PdAuZn in I4mm (+1.5% biaxial strain in the (001) plane) was studied in MS-PBEl, where its volume equals 15.1 Å³ per atom.
Within DFT-HSE06, rhombohedral ordered ZnS0.8Se0.2 in #160 is found to have a volume of 20.6 Å³ per atom.
Experimentally, AgIn2 (I4/mcm) has a volume of 22.17 Å³/atom (diffraction). Within DFT-HSE06, rhombohedral AgIn2 in #166 is found to have a volume of 23.3 Å³ per atom.
Measurements on TaC (Fm-3m) find a volume of 11.04 Å³/atom (diffraction). Within PET-OMAD-S (machine-learned potential), orthorhombic TaC in #63 is found to have a volume of 11.8 Å³ per atom.